At the GGA-PBEsol level, As4Th3 [R-3m, rhombohedral] shows an E_form of -1.04 eV/atom. At the HSE level, Ga2AlAs3 [P-3m1] (remark: doubtful: it includes the strain energy of another functional's geometry) shows an E_form of -0.10 eV/atom. At the r²SCAN level, Cu2HgTiSSe3 [Cm] (+1.5% shear strain between [001] and [010]) shows a strain energy of 0.264 meV/atom and a shear stress of 0.252 GPa. At the r²SCAN level, HfMgRhRu [F-43m, cubic] shows an electron-phonon coupling parameter of 0.236 and a mean free path of electrons at room temperature of 12.25 nm. According to M06-SX, Pb3O4 (lead tetroxide) [Pbam, orthorhombic] has a calculated smallest valence-to-conduction band gap at the same k-point of 2.775 eV. At the GW (G₀W₀@r2SCAN) level, Al3As4GaIn2P2 [Cm, monoclinic] (at 2 gigapascals) shows a calculated band gap of 1.48 eV. According to SevenNet-l3i5 (machine-learned potential), KMgRbSe4Zn2 [Cm, monoclinic] has a Voigt–Reuss–Hill shear modulus of 12.30 GPa, a polycrystalline Young's modulus (Hill) of 31.79 GPa, an ω_max(Γ) of the simulation cell of 245.6 cm-1, an E_mix (ref. Rb2MgZn2Se4 and K2MgZn2Se4, both C2/m) of 1.323 meV/atom, a polycrystalline Poisson's ratio ν (Hill average) of 0.292 and a longitudinal acoustic velocity (polycrystalline average) of 3.201 km s⁻¹. According to PET-OMat-S (machine-learned potential), AgAl2LiSe2Te2 [C2, monoclinic] has a polycrystalline transverse sound velocity of 1.937 km s⁻¹ and a Debye temperature ΘD from the average sound velocity of 214.3 K. At the HSE level, Ga2STe2 [Imm2, orthorhombic] shows an E_form of -0.52 eV/atom. At the MACE-MPA-0+D3(BJ) (machine-learned potential) level, InS2Sc [R-3m, rhombohedral] (-0.5% equibiaxial strain in (0001)) shows a strain energy of 0.363 meV/atom and an average in-plane stress (tensile positive) of -0.550 GPa. At the HSEsol level, AlC2InZr4 [P-6m2, hexagonal] shows a calculated band gap of 0.00 eV. According to r²SCAN, LaYO3 (lanthanum yttriate) [P-6m2, hexagonal] (remark: without LO-TO splitting) has a highest optical phonon frequency at Γ of 615 cm-1. At the HSE level, AgTaZn2 [P4mm, tetragonal] (same cell size and shape as TaCuZn2) shows an electronic density of states near the Fermi level (within about 0.2 eV) of 0.243 states/eV per atom and an average vF of 8.950 10⁵ m/s. According to HSE, Cd4S3O [Cm] has a calculated band gap of 1.33 eV. Experimentally, unstrained BN (F-43m) has a volume of 5.91 Å³/atom (diffraction). At the GFN1-xTB (tight binding) level, zinc-blende boron nitride (+0.5% equibiaxial strain in (111)) shows an average volume per atom of 5.9 Å³/atom. According to GGA-PBEsol, As3B2Ga [P3m1, trigonal] (remark: doubtful: the gap is so narrow that the bands may be crossed or inverted) has a calculated band gap of 0.02 eV. According to HSE, TiTaZn2 [P4/mmm] has a lowest optical phonon frequency at Γ (imaginary shown as negative) of 125.6 cm-1. According to B1WC, Al2AsInP2 [P3m1, trigonal] has a calculated band gap of 1.52 eV. At the HSE level, AuBiCa2 [Fm-3m, cubic] (-2.25% biaxial (001) strain at constant perpendicular cell length) (remark: without LO-TO splitting) shows a highest optical phonon frequency at Γ of 187 cm-1. At the PET-MAD-S 1.6 (machine-learned potential) level, Al5Pt [I4/mcm, tetragonal] shows a Voigt–Reuss–Hill shear modulus of 61.22 GPa, a polycrystalline Young's modulus (Hill) of 156.3 GPa, an elastic stiffness constant C11 of 206.5 GPa, an elastic stiffness constant C12 of 61.59 GPa, an elastic stiffness constant C13 of 70.81 GPa and an elastic stiffness constant C33 of 232.8 GPa. At the GGA-PBEsol level, CoMgNi3Sc [R3m, rhombohedral] shows an average volume per atom of 12.8 Å³/atom. According to GGA-PBEsol, Hg2Mg3Te5 [R3m, rhombohedral] (at 4 gigapascals) has a lowest optical phonon frequency at Γ (imaginary shown as negative) of 11.33 cm-1. At the r²SCAN level, YScIn2N4 [R3m] (-2% uniaxial strain along [0001]) shows a strain energy of 5.355 meV/atom and a uniaxial stress (+ tensile, − compressive) of -6.374 GPa. At the LDA level, Mn5Fe [P-62m] (+1.12% shear strain between [11-20] and [1-100]) shows an electronic density of states near the Fermi level (within about 0.2 eV) of 1.242 states/eV per atom.